Simulation summary

- C12H16Cl4N2O6Pt in P-1, at 8 gigapascals: HSE06+D3(BJ) (remark: doubtful: the cell isn't fully relaxed; without LO-TO splitting) highest optical phonon frequency at Γ 3735 1/cm
- Nb7Ta2 in C2/m: PBEsol (remark: without LO-TO splitting) highest optical phonon frequency at Γ 201 1/cm
- CaNi5AlGa in Cmcm: PET-OMat-S (machine-learned potential) (remark: without LO-TO splitting) highest optical phonon frequency at Γ 361 1/cm
- NiMn2PdPt2Fe2 in C2/m: PET-OMat-S (machine-learned potential) (remark: without LO-TO splitting) highest optical phonon frequency at Γ 261 1/cm
- MoHf4Ge3 in I4/mcm: PBEsol (remark: without LO-TO splitting) highest optical phonon frequency at Γ 274 1/cm
- Ga4InN5 in Cm: MACE-MPA-0 (machine-learned potential) (remark: without LO-TO splitting) highest optical phonon frequency at Γ 662 1/cm
- CI3F in Pnma: PET-MAD-S 1.6+D3(BJ) (machine-learned potential) (remark: without LO-TO splitting) highest optical phonon frequency at Γ 1025 1/cm
- AuCaSrN in Cmcm: SevenNet-l3i5 (machine-learned potential) (remark: without LO-TO splitting) highest optical phonon frequency at Γ 372 1/cm
- NiPtIr2 in Cmcm: MACE-MPA-0 (machine-learned potential) (remark: without LO-TO splitting) highest optical phonon frequency at Γ 196 1/cm
- ZnPt2Si2 in C2/m: HISS (remark: without LO-TO splitting) highest optical phonon frequency at Γ 465 1/cm
- GaPu in Pm-3m: PBEsol (remark: without LO-TO splitting) highest optical phonon frequency at Γ 153 1/cm
- C9H9ClO3 in P21, at 1 GPa: rVV10 (remark: without LO-TO splitting) highest optical phonon frequency at Γ 3155 1/cm
- Pd3Pt2 in I4/mmm: EAM (force field) (remark: without LO-TO splitting) highest optical phonon frequency at Γ 197 1/cm
- Ni6AlS2 in I4mm: PET-OMat-S (machine-learned potential) (remark: without LO-TO splitting) highest optical phonon frequency at Γ 439 1/cm
- MnGe2SeTe2 in I4/mmm: PBEsol (remark: not the ground state; without LO-TO splitting) highest optical phonon frequency at Γ 176 1/cm
- Li2CaNb2O7 in I4/mmm: SevenNet-0 (machine-learned potential) (remark: without LO-TO splitting) highest optical phonon frequency at Γ 756 1/cm
- HfAg2Cl6 in R-3: LDA (remark: without LO-TO splitting) highest optical phonon frequency at Γ 344 1/cm
- InGa5N3As3 in Pmm2: SevenNet-0 (machine-learned potential) (remark: without LO-TO splitting) highest optical phonon frequency at Γ 395 1/cm
- CO2 (carbon dioxide) in Pbcn, at 8 gigapascals: optB86b-vdW (remark: without LO-TO splitting) highest optical phonon frequency at Γ 2396 1/cm; vs experimental value: CO2 (alpha-CO2 (cubic), Pa-3): highest zone-centre phonon 2344 cm⁻¹ (film, 65 K, infrared transmission spectroscopy)
- Fe2Ca3O6 in R-3c: MACE-MPA-0 (machine-learned potential) (remark: without LO-TO splitting) highest optical phonon frequency at Γ 552 1/cm
- C14H22Cl2Cu2N4O2 in P-1, at 2 gigapascals: PET-OMat-S+D3(BJ) (machine-learned potential) (remark: without LO-TO splitting) highest optical phonon frequency at Γ 3234 1/cm
- Bi4Pd4TiZrMg2 in I-4: SevenNet-l3i5 (machine-learned potential) (remark: without LO-TO splitting) highest optical phonon frequency at Γ 191 1/cm
- TaNb9 in P4/mmm: MACE-MPA-0 (machine-learned potential) (remark: without LO-TO splitting) highest optical phonon frequency at Γ 212 1/cm
- Fe3Co5Pd2 in P3m1: PET-OMat-S (machine-learned potential) (remark: without LO-TO splitting) highest optical phonon frequency at Γ 262 1/cm
- Ni3ZnO7 in R-3: PET-MAD-S 1.6 (machine-learned potential) (remark: without LO-TO splitting) highest optical phonon frequency at Γ 692 1/cm
- Ca2HfO4 in I4/mmm: PBEsol (remark: without LO-TO splitting) highest optical phonon frequency at Γ 671 1/cm
- Hf3RhFe2Al3 in P-62m: PBEsol (remark: without LO-TO splitting) highest optical phonon frequency at Γ 355 1/cm
- Ag3Mo4 in Fmmm: EAM (force field) (remark: doubtful: it relaxed to a cell whose proportions differ from the given one's by over 8%; without LO-TO splitting) highest optical phonon frequency at Γ 248 1/cm
- MgSiO3 (magnesium metasilicate) in P2_1/c, (100) plane strained biaxially by +1%: PBEsol (remark: without LO-TO splitting) highest optical phonon frequency at Γ 1117 1/cm; vs experimental value: unstrained MgSiO3 (R-3): highest zone-centre phonon 802 cm⁻¹ (powder, 293 K, Raman spectroscopy)
- Cd2Hg2SeTe3 in Amm2: MACE-MPA-0 (machine-learned potential) (remark: without LO-TO splitting) highest optical phonon frequency at Γ 152 1/cm
- MgGe2O5 in Cmcm: MACE-MPA-0 (machine-learned potential) (remark: without LO-TO splitting) highest optical phonon frequency at Γ 811 1/cm
- Ti6Co5 in Immm: PET-OMat-S (machine-learned potential) (remark: without LO-TO splitting) highest optical phonon frequency at Γ 311 1/cm